Computed values

compound	space group	system	theory	result	observed
trigonal HfSeTe	P3m1, #156	free-standing 2D crystal, 4-layer	PBE+D3(BJ)	mean density of states in a window of roughly ±0.2 eV centred on EF 0.216 states/eV per atom	-
alpha-cristobalite SiO2	P41212	(100) surface, 7.5 Å film	SCAN	computed direct gap Eg,dir 6.307 eV	bulk SiO2 (P42/mnm): optical gap 8.75 eV (single crystal, 290 K, optical absorption threshold)
orthorhombic CoNiGeSi(010) surface	Pmn2_1, #31	15.8 Å thick layer	r2SCAN	surface energy σ 2.3 J m⁻²	-
monoclinic RhCo(100) surface	C2/m, #12	16.6 Å thick layer	PBEsol	mean density of states in a window of roughly ±0.2 eV centred on EF 1.382 states/eV per atom; spin polarisation near the Fermi level -2.63 %; largest on-site spin moment 1.884 μ_B	-